Calculated properties

compound & symmetry & experiment & theory & result \\
\hline
Ga2Sb2Te5 & R3m, no. 160 & - & r2SCAN+rVV10 & net magnetization 0.00 μB per atom \\
zircon-type NbBO4 & - & - & r2SCAN meta-GGA & optical dielectric constant 5.47; minimum optical phonon frequency at q = 0 150 cm-1; highest zone-centre vibrational frequency including the LO shift 1143 cm-1; mean polar phonon frequency 374 cm-1 \\
wurtzite lithium fluoride & - & LiF (Fm-3m): volume 8.17 Å³/atom (diffraction) & r2SCAN meta-GGA & volume per atom 9.8 Å3/atom \\
NiAs-type iron mononitride & - & - & r2SCAN meta-GGA & calculated bandgap 0.00 eV \\